{"compound": "Sc2InAl3N6", "space_group": "Pm, #6", "method": "PBEsol", "CBM effective mass [m_e]": 0.42}
{"compound": "tetragonal perovskite SrHfO3", "system": "+4.5% (100) biaxial strain, out-of-plane dimension fixed", "method": "PBEsol", "strain energy [meV per atom]": 62.06, "avg. in-plane stress (+ = tension) [GPa]": 14.63}
{"compound": "SrCa3Te2S2", "space_group": "Cmmm, #65", "system": "under biaxial strain of -0.75% in the (001) plane", "method": "WC", "theoretical direct gap Eg,dir [eV]": 1.709}
{"compound": "Ca3Cu2Zn2P4", "space_group": "P-3m1, #164", "method": "r2SCAN+rVV10", "V/N [Å3/atom]": 18.4, "lab value": "volume 18.71 Å³/atom (diffraction)"}
{"compound": "Ag2ZnGeTe4", "space_group": "I-42m, #121", "method": "PBEsol", "E_f [eV atom⁻¹]": -0.10}
{"compound": "Sb2AlP2As", "space_group": "P-3m1", "method": "PET-OMat-S (machine-learned potential)", "elastic modulus C44 [GPa]": 55.25, "VRH Poisson's ratio": 0.289, "longitudinal wave velocity of the polycrystalline aggregate [km s⁻¹]": 5.050, "transverse acoustic velocity vT in polycrystalline form [km s⁻¹]": 2.749, "elastic Debye temperature θD [K]": 330.3}
{"compound": "TiSn3S4Se4", "space_group": "P3m1, #156", "method": "HSE06+D3(BJ)", "remark": "doubtful", "harmonic average of the effective mass of holes over crystal directions [m_e]": 0.518}
{"compound": "Sc6TaNbO2", "space_group": "Fm-3m, #225", "method": "SevenNet-0 (machine-learned potential)", "wavenumber of the lowest-lying optical phonon at the Brillouin zone centre (negative if imaginary) [cm⁻¹]": -155.4}
{"compound": "CTiV", "space_group": "P-3m1", "system": "4 + 4 superlattice", "method": "PBEsol", "V/N [Å3/atom]": 11.7}
{"compound": "HfZrAuAg", "space_group": "P4mm, #99", "method": "PBEsol", "elastic Debye temperature θD [K]": 275.7}
{"compound": "Mg2Be2SSe3", "space_group": "P3m1", "method": "evGW@r2SCAN", "theoretical Eg [eV]": 5.03}
{"compound": "In5Br3I2", "space_group": "C2/m", "method": "PET-OMAD-S (machine-learned potential)", "V/N [Å3/atom]": 36.0}
{"compound": "β-GaN", "system": "under biaxial strain of -1.6% in the (001) plane", "method": "CHGNet 0.3.0 (machine-learned potential)", "strain energy [meV per atom]": 3.865, "avg. in-plane stress (+ = tension) [GPa]": -3.363}
{"compound": "LaCu2BiO2Se2", "space_group": "P4mm, #99", "method": "r2SCAN+D3(BJ)", "harmonic average of the effective mass of holes over crystal directions [m_e]": 1.068}
{"compound": "LaRhF6", "space_group": "R-3, #148", "method": "SevenNet-0 (machine-learned potential)", "B0 [GPa]": 14}
{"compound": "Sr2Sb5As", "space_group": "Cm", "method": "SevenNet-l3i5 (machine-learned potential)", "transverse acoustic velocity vT in polycrystalline form [km s⁻¹]": 1.376, "elastic Debye temperature θD [K]": 143.2}
{"compound": "Hg2Zn2STe2Se", "space_group": "Pm, #6", "method": "r2SCAN+SOC", "E_f [eV atom⁻¹]": -0.44}
{"compound": "tetragonal CoFe", "method": "PBEsol", "V/N [Å3/atom]": 10.3, "lab value": "CoFe (Pm-3m): volume 11.66 Å³/atom (diffraction)"}
{"compound": "Hf2Sn", "space_group": "Cmmm, #65", "method": "HSEsol", "remark": "without LO-TO splitting", "ω_max(Γ) [cm⁻¹]": 182}
{"compound": "In7As2Sb5", "space_group": "R3m, #160", "method": "PBEsol", "remark": "without LO-TO splitting", "ω_max(Γ) [cm⁻¹]": 204}
{"compound": "CdZn7Se2Te6", "space_group": "Pmm2, #25", "system": "under biaxial strain of +1.6% in the (010) plane", "method": "r2SCAN", "theoretical Eg [eV]": 1.30}
{"compound": "Rh2CuAl", "space_group": "P4mm", "method": "r2SCAN", "V/N [Å3/atom]": 13.1}
{"compound": "Fr2Tl2I3Br", "space_group": "Pm, #6", "method": "PBEsol", "transverse acoustic velocity vT in polycrystalline form [km s⁻¹]": 0.970, "elastic Debye temperature θD [K]": 89.67}
{"compound": "CaPtIn5", "space_group": "P4/mmm, #123", "method": "PET-OMat-S (machine-learned potential)", "G_VRH [GPa]": 23.79, "Young's modulus E in the Hill approximation [GPa]": 62.37, "elastic modulus C11 [GPa]": 94.62, "elastic modulus C12 [GPa]": 31.56, "elastic modulus C13 [GPa]": 39.46, "elastic modulus C33 [GPa]": 84.81}
{"compound": "AlB3As4", "space_group": "R3m", "method": "r2SCAN", "mass density [g cm⁻³]": 4.706, "mean nearest-neighbour distance [Å]": 2.111, "a-axis length [Å]": 3.525, "lattice constant c [Å]": 35.32, "avg. 1NN shell distance (As site) [Å]": 2.125}
{"compound": "TiIrCoGe", "space_group": "I-4m2", "method": "r2SCAN", "a-axis length [Å]": 3.873, "lattice constant c [Å]": 7.090, "mass density [g cm⁻³]": 11.61, "mean nearest-neighbour distance [Å]": 2.625}
{"compound": "KAlO2", "space_group": "Pna21", "method": "HSE06", "remark": "without LO-TO splitting", "ω_max(Γ) [cm⁻¹]": 916}
{"compound": "LiScTe2", "space_group": "P-3m1, #164", "method": "HSE06", "V/N [Å3/atom]": 25.7}
{"compound": "Ti2TaBi", "space_group": "P4/mmm, #123", "method": "HSE12s", "elastic Debye temperature θD [K]": 329.9}
{"compound": "Cu5Al", "space_group": "F-43m, #216", "method": "HSE06", "B0 [GPa]": 116}
{"compound": "Zr5TiO3", "space_group": "P31m, #157", "method": "r2SCAN", "E_f [eV atom⁻¹]": -1.90}
{"compound": "PbTi2O5", "space_group": "Pmmn, #59", "system": "using the CaTi2O5 cell parameters", "method": "GW (G0W0@HSE06)", "theoretical Eg [eV]": 4.50}